GGA-PBEsol run on Fe₂WCSn in #123, +2% biaxial strain in the (001) plane, other dimensions held finished: net magnetic moment μ = 0.73 μB/atom
HSE12 run on WCo₄Rh₄ in #8, +1% biaxial strain in the (100) plane finished: net magnetic moment μ = 1.05 μB/atom
HSE run on Pd₅Mn₂Sb in #139 (remark: not the ground state) finished: net magnetic moment μ = 1.18 μB/atom
GGA-PBEsol run on Co₂Cu₅ in #166 finished: net magnetic moment μ = 0.45 μB/atom
TM run on ReFeCoGe in #216 finished: net magnetic moment μ = 0.93 μB/atom
GGA-PBEsol run on Cu4O3 in I41/amd, +1.5% uniaxial strain along [100] finished: net magnetic moment μ = 0.13 μB/atom
r²SCAN run on La2ZnIrO6 in P21/c, at 2.5 GPa finished: net magnetic moment μ = 0.10 μB/atom
GGA-PBEsol run on Mn₃Ge in #221, +3% uniaxial strain along [001], other dimensions held finished: net magnetic moment μ = 1.29 μB/atom [lab value: unstrained Mn3Ge (D0_22, I4/mmm): saturation moment per atom 0.23 μB (298 K, composition Mn3.4Ge)]
SCAN+rVV10 run on UCuAs₂ in #129 finished: net magnetic moment μ = 0.60 μB/atom [lab value: saturation moment per atom 0.3175 μB (single crystal, magnetisation)]
rVV10 run on Pu4BiSb3 in Pm-3m finished: net magnetic moment μ = 2.52 μB/atom
BLYP run on TiMnRuAl in #216, spins parallel finished: net magnetic moment μ = 0.46 μB/atom
AM05+SOC run on Ni₅Al₃ in #156 finished: net magnetic moment μ = 0.17 μB/atom
HSE run on Ti₂MnPt₂CuIn₂ in #115 finished: net magnetic moment μ = 0.46 μB/atom
r²SCAN run on RbV₂S₂O in #123, on the lattice of CsV2S2O finished: net magnetic moment μ = 0.00 μB/atom
r²SCAN run on Li₆Mn₅SbO₁₂ in #12 finished: net magnetic moment μ = 0.92 μB/atom
GGA-PBEsol run on CaCuFeGe₂ in #119, +2.4% biaxial strain in the (001) plane, other dimensions held (remark: not the ground state) finished: net magnetic moment μ = 0.46 μB/atom
r2SCAN+rVV10 run on Mn₄C₂PSe in #187 finished: net magnetic moment μ = 1.32 μB/atom
r²SCAN run on Mn4GaC2As in P-6m2, at 1.5 GPa finished: net magnetic moment μ = 1.15 μB/atom
WC run on Rb₃CrO₄ in #121 finished: net magnetic moment μ = 0.12 μB/atom
r²SCAN run on Fe3Co3Ni4 in P3m1 finished: net magnetic moment μ = 1.58 μB/atom [lab value: Fe3Co3Ni4 (alloy, Fm-3m): saturation moment per atom 1.459 μB (saturation magnetisation from 60-300 K extrapolated to 0 K)]
r²SCAN run on Fe₃CoPtNi₇ in #47, +0.5% biaxial strain in the (001) plane finished: net magnetic moment μ = 1.36 μB/atom
TASK run on SrIr₂O₆ in #162, +2.25% uniaxial strain along [0001] finished: net magnetic moment μ = 0.23 μB/atom
MS-PBEl run on MnGe2 in I4/mcm finished: net magnetic moment μ = 0.59 μB/atom
GGA-PBEsol run on Ni₂Co₃In₃ in #189, on the lattice of Pd2Co3In3 finished: net magnetic moment μ = 0.55 μB/atom
SCAN run on Fe₄Pt₃Ni in #47 finished: net magnetic moment μ = 1.76 μB/atom
r2SCAN-L run on CoPt₂Cu₃ in #47, +1.5% biaxial strain in the (001) plane, other dimensions held finished: net magnetic moment μ = 0.40 μB/atom
GGA-PBEsol run on NiO in Fm-3m, -0.8% biaxial strain in the (001) plane (remark: not the ground state) finished: net magnetic moment μ = 0.52 μB/atom
r²SCAN run on CoRuAg16 in C2/m finished: net magnetic moment μ = 0.19 μB/atom
TM run on Ni₂CoCuIn₂ in #156, -3% biaxial strain in the (0001) plane finished: net magnetic moment μ = 0.19 μB/atom
WC run on Ti₅Co₄Al in #123 (remark: doubtful) finished: net magnetic moment μ = 0.22 μB/atom
r²SCAN run on Fe₃Ge₂ in #166, spins 120° order finished: net magnetic moment μ = 0.00 μB/atom [lab value: Fe1.5Ge (alloy, Ni2In type, P63/mmc): saturation moment per atom 0.84 μB]
PBEsol+U run on Ti₂OF₅ in #44 finished: net magnetic moment μ = 0.12 μB/atom